Computed values

compound	symmetry	system	theory	remark	result	measured
ordered Mg0.25Zn0.75O	P3m1	-2% [0001] uniaxial strain	SevenNet-0 (machine-learned potential)	-	elastic strain energy 2.049 meV/atom; σ (uniaxial, tension positive) -2.574 GPa	-
ordered Si0.5Ge0.5	P6_3/mmc	-	PW91	-	electronic DOS in a window of about ±0.2 eV centered on the Fermi energy 0.371 states/eV per atom	-
La4SbAs3	Pm-3m	-	PBE	-	ρ 6.011 g/cm³; average distance from each atom to its closest neighbor 3.146 Å; a 6.293 Å; As-site bond length averaged over the 6 nearest neighbours 3.146 Å	-
ordered Hf0.25Ti0.75Si	Pm	-4.5% [100] uniaxial strain	PBEsol	-	electronic DOS in a window of about ±0.2 eV centered on the Fermi energy 0.274 states/eV per atom; elastic strain energy 29.12 meV/atom; σ (uniaxial, tension positive) -13.49 GPa	-
Ba2LaCu3O7	Pmmm	at 5 GPa	vdW-DF2	-	electronic DOS in a window of about ±0.4 eV centered on the Fermi energy 0.322 states/eV per atom	-
La2Ag4TlCd intermetallic	P4/mmm	-	r²SCAN	-	mean atomic volume 23.6 A^3/atom	-
Sc3In2N5	I4/mmm	-	PET-MAD-S 1.6 (machine-learned potential)	-	mean atomic volume 11.9 A^3/atom	-
W2VS5Se	-	free-standing 2D crystal	PBE	-	electronic DOS in a window of about ±0.2 eV centered on the Fermi energy 0.356 states/eV per atom; spin polarization near EF 4.40 %; maximum local spin moment 0.425 μ_B	-
CaZn2P2	P-3m1	-3% uniaxial strain along [0001], other dimensions held	HSE06@PBE	-	theoretical minimum vertical band gap 1.679 eV	-
BiSbSeTe2	-	free-standing 2D crystal	PBEsol	doubtful	orientationally averaged effective hole mass (harmonic average) 0.239 m_e	-
zinc-blende Sn0.5Ge0.5	-	external pressure of 1.5 GPa	PET-OMat-S (machine-learned potential)	-	mean atomic volume 29.1 A^3/atom	-
FeCo3PtNi3 intermetallic	P4mm	-1% [001] uniaxial strain	PBE	-	mean atomic volume 11.6 A^3/atom	-
Bi2Sb2S3Te3	Cm	-	PBE+D3(BJ)	-	orientationally averaged effective hole mass (harmonic average) 0.168 m_e	-
ordered BeSe0.25S0.75	P-43m	-	PBEsol	-	ρ 2.959 g/cm³; average distance from each atom to its closest neighbor 2.118 Å; a 4.912 Å; Be-site bond length averaged over the 4 nearest neighbours 2.128 Å	-
ordered InSe0.25S0.75	P3m1	-	GW (G0W0 from PBE)	-	theoretical minimum vertical band gap 1.351 eV	-
Sn	Pm-3m	-	SCAN	-	mean atomic volume 28.4 A^3/atom	Sn (I41/amd): volume 27.05 Å³/atom (diffraction)
GeSi2N4	Pm	under biaxial strain of +1.6% in the (001) plane, other dimensions fixed	GFN1-xTB (tight binding)	-	electron band mass 0.83 m_e	-
PbGeSe3	P3m1	-1.5% equibiaxial strain in (0001)	rVV10	-	electronic DOS in a window of about ±0.2 eV centered on the Fermi energy 0.404 states/eV per atom; elastic strain energy 2.245 meV/atom; average in-plane normal stress (+ tensile, − compressive) -0.874 GPa	-
FeCoNi intermetallic	P3m1	-3% [0001] uniaxial strain	r²SCAN	-	theoretical band-gap energy 0.00 eV	-
gallium germanide (GaGe3)	Fm-3m	-	WC	doubtful	electronic DOS in a window of about ±0.2 eV centered on the Fermi energy 0.582 states/eV per atom; average Fermi velocity 9.554 10⁵ m/s	-
Cd2ZnO3	Imm2	-	PBE	-	E_form -1.12 eV/atom	-
nickel magnesium germanide (Ni4MgGe)	P-6m2	external pressure of 5 GPa	PBEsol	-	a 4.009 Å; c-axis length 4.915 Å; ρ 8.049 g/cm³; average distance from each atom to its closest neighbor 2.353 Å; minimum first-shell distance around Mg 2.315 Å; longest Mg bond length in the first coordination shell 2.628 Å	-
ordered InP0.5As0.5	R3m	-	WC	-	E_form -0.20 eV/atom	-
titanium molybdenum nitride (TiMoN2)	P6_3/mmc	-	PBE	-	electronic DOS in a window of about ±0.2 eV centered on the Fermi energy 0.406 states/eV per atom	-